Calculated properties

crystal, symmetry, system, experiment, functional, remark, result
CaMg2Cu2, "Cmc21, #36", "(010) surface, 9.0 Å thick film", -, HSE06, doubtful, density of states within about 0.2 eV of the Fermi level 0.440 states/eV per atom
Hf2TaSSe5, "Cm, #8", "freestanding sheet, 1-layer-thick film", -, HSE12s, -, calculated band gap 0.00 eV
Pt3TiTeSe7, "Cm, #8", -, -, r2SCAN+rVV10, -, density of states within about 0.4 eV of the Fermi level 0.178 states/eV per atom
Sr2CaRuO6, "Fm-3m, #225", -, -, HSE06, not the ground state, volume 13.7 Å³/atom
PdCu5Ag3, "Imm2, #44", -, -, MACE-MPA-0 (machine-learned potential), -, bulk modulus 113 GPa
Sc4RuAg, "P4/mmm, #123", "neutral vacant scandium site (next to 4 Ag and 9 Sc), 24-atom supercell", -, r2SCAN, -, mean outward shift of the defect site's first shell of neighbours -0.050 Å; largest shift of a host atom 0.293 Å
cubic BaF2, Fm-3m, "(110) surface, 8.7 Å film", bulk BaF2 (Fm-3m): smallest direct gap = 11.0 eV (far-UV reflectance), HSE06, -, calculated smallest direct gap 7.319 eV
Ca2IrRhGe4, "Amm2, #38", "germanium-site aluminum (next to 1 Ge, 2 Ir and 1 Rh), substitution level 1/16", -, PBEsol, -, substitution energy -0.28 eV
NaZr2AsTe2, R-3m, "neutral Te interstitial, 24-atom cell", -, r2SCAN, -, density of states within about 0.4 eV of the Fermi level 0.270 states/eV per atom
SrCd2Ge2, "I4/mmm, #139", "neutral interstitial carbon, 25-atom supercell", -, PBEsol, -, density of states within about 0.4 eV of the Fermi level 0.347 states/eV per atom
Fe3Ge, Pm-3m, "Bi substituting for Fe, 8.33% Bi", -, MS-B86bl, -, density of states within about 0.4 eV of the Fermi level 0.628 states/eV per atom; spin polarisation near the Fermi level -23.60 %; net spin moment of the cell 27.85 μB; largest spin moment on one atom 2.651 μB
velikite (Cu2HgSnS4), -, "mercury-site silver, substitution level 1/4", -, HSE06, doubtful: it includes the strain energy of another functional's geometry, substitution energy 0.68 eV
CoPtCu2, "I4/mmm, #139", -, -, PET-OMat-S (machine-learned potential), -, elastic constant C44 88.95 GPa; Poisson's ratio (Hill average) 0.352; longitudinal speed of sound in a polycrystal 4.406 km/s; transverse speed of sound in a polycrystal 2.107 km/s; elastic Debye temperature 302.1 K
PdAl4Si, "R-3m, #166", "(11-20) surface, 8.5 Å thick film", -, PBEsol, -, surface energy 1.14 J/m2
BeCd2SeTe2, "Imm2, #44", -, -, PET-MAD-S 1.6+D3(BJ) (machine-learned potential), -, volume 27.9 Å³/atom
spinel CdAl2O4, -, -, -, PBEsol, -, shear modulus (Hill average) 69.49 GPa; Young's modulus (Hill average) 185.6 GPa; elastic constant C11 241.1 GPa; elastic constant C12 160.7 GPa; elastic constant C44 100.3 GPa; Poisson's ratio (Hill average) 0.335
Ba3Pd7In2, "C2/m, #12", "indium-site lead, substitution level 1/6", -, PBEsol, -, substitution energy 0.63 eV
Hf6VAs2, "P31m, #157", "hafnium-site tantalum (12-fold site), substitution level 1/18", -, PBEsol, -, density of states within about 0.4 eV of the Fermi level 0.744 states/eV per atom
Ta3Si5C8, "P3m1, #156", -, -, LDA, -, density of states within about 0.4 eV of the Fermi level 0.317 states/eV per atom
Ti4MoC4N, "R-3m, #166", "molybdenum-site tungsten, substitution level 1/4", -, SG4, doubtful: it includes the strain energy of another functional's geometry, substitution energy -0.02 eV
MnAl6Si2, "P-62m, #189", "(10-10) surface, 5.9 Å thick film", -, LDA, doubtful, spin polarisation near the Fermi level 2.94 %
Ir8Pt, "I4/mmm, #139", "neutral vacant iridium site (next to 11 Ir and 1 Pt), 27-atom supercell", -, vdW-DF2, -, density of states within about 0.4 eV of the Fermi level 1.058 states/eV per atom
Rb2HOCl, "P21/m, #11", -, -, SevenNet-0+D3(BJ) (machine-learned potential), without LO-TO splitting, top optical phonon 3703 cm-1
Ti3TaAl4, "C2/m, #12", "aluminum-site gallium (site 1 of 2), substitution level 1/16", -, HSE06, -, density of states within about 0.4 eV of the Fermi level 0.497 states/eV per atom